Simulation summary

ZrSeTe (P3m1) by LDA (VWN) → DOS within ~0.2 eV of E_F 0.271 states/eV per atom, average Fermi velocity 4.249 10⁵ m/s
TaMo4, (0001) slab, approx. thickness: 14 Å, orientation: {111} (parent cubic basis) by GGA-PBE → DOS within ~0.2 eV of E_F 0.717 states/eV per atom
In3Ga2N2As3 (Cm) by GGA-PBE → mean separation ⟨d⟩ between gallium and its 2 closest neighbors 2.093 Å
(0001) beta-Sn3N4 surface, 6.9 Å thick layer by PBEsol+D3 → ionization potential 5.69 eV [experiment: Sn3N4 (Fd-3m): ionisation energy 5.9 eV (film)]
ordered Mg0.5Zn0.5O (P3m1), neutral oxygen-site vacancy (site 4 of 6), simulation box of 36 atoms by GGA-PBEsol → avg. 1NN radial relaxation around the defect (+ outward, − inward) 0.017 Å, maximum change in position of a host atom 0.041 Å
(11-20) SnGe2SeTe2 surface (P3m1), 8.4 Å thick layer by GGA-PBE → mean nearest-neighbor separation 2.744 Å, slab thickness d between the centres of the outermost atoms 6.598 Å, shortest interatomic contact 2.642 Å
LaAu2Si2 (I4/mmm), neutral La-on-Au antisite, 25-atom cell by GGA-PBE → avg. 1NN radial relaxation around the defect (+ outward, − inward) 0.243 Å, maximum change in position of a host atom 0.243 Å
ordered W0.75Mo0.25O3 (P4), substitutional vanadium impurity at the tungsten site (site 1 of 3), site fraction 1/6 by HSEsol (remark: doubtful) → net spin magnetization integrated over the cell 0.500 Bohr magnetons, max. atomic spin moment m_s 0.080 Bohr magnetons
Al2AsSb (R3m), (11-20) surface, 14.6 Å film by HSE06 hybrid DFT → ionization potential 5.33 eV
AlAs, (110) film, about 10 Å thick by GGA-PBE → ionization potential 5.32 eV
Ni2TlS2 (I4/mmm) by GGA-PBEsol → formation enthalpy -0.38 eV per atom
SiO2 (Ima2) by HSE06@PBE → theoretical largest energy gap near the Fermi level 7.445 eV, theoretical gap between the highest occupied and lowest unoccupied levels 7.445 eV [experiment: SiO2 (amorphous, fused silica): band gap 9.0 eV (298 K)]
(111) antifluorite Rb2S surface, 13.6 Å thick layer by r2SCAN meta-GGA → electron affinity χ 0.77 eV
(10-10) CrFeTe2 surface (P-3m1), 3.5 Å thick layer by GGA-PBEsol → work function 4.51 eV
(100) PdPb2 surface (I4/mcm), 10.5 Å thick layer by GGA-PBE → DOS within ~0.2 eV of E_F 0.653 states/eV per atom
AlIn3SbAs3 (R3m), neutral Al-on-In antisite, 32-atom cell by SCAN → theoretical largest energy gap near the Fermi level 0.246 eV, theoretical gap between the highest occupied and lowest unoccupied levels 0.246 eV
MnZnO2 (P1), neutral zinc-site vacancy (site 1 of 2), simulation box of 32 atoms by revPBE (remark: doubtful: the moment doesn't fit the electron count, so bands are partly filled on this k-mesh) → net spin magnetization integrated over the cell 1.814 Bohr magnetons, max. atomic spin moment m_s 4.358 Bohr magnetons
MgSiTe3 (R3m), 2D sheet, 2 monolayers by r2SCAN meta-GGA (remark: doubtful) → work function 5.86 eV
(110) Ge2N2O surface (Cmc21), 14.8 Å thick layer by DFT-LDA (remark: doubtful: it includes the strain energy of another functional's geometry) → surface formation energy 1.52 J/m^2
BaCl2 (Pnma) by DFT-LDA → total (electronic + ionic) dielectric constant 9.2 [experiment: static permittivity 11.4 (293 K, anhydrous)]
(010) ordered Zr0.5Ti0.5Si surface (P21/m), 3.7 Å thick layer by PW91 → DOS within ~0.2 eV of E_F 0.722 states/eV per atom
(11-20) GaAlB2N4 surface (P3m1), 4.3 Å thick layer by optB88-vdW → theoretical E_gap 1.50 eV
Nb3Au (Pm-3n), substitutional platinum impurity at the gold site, site fraction 1/8 by AM05 → DOS within ~0.4 eV of E_F 1.133 states/eV per atom
MgSn5O6 (Cm) by PBE+D3(BJ) → hole eff. mass (directional harmonic avg.) 0.881 m_e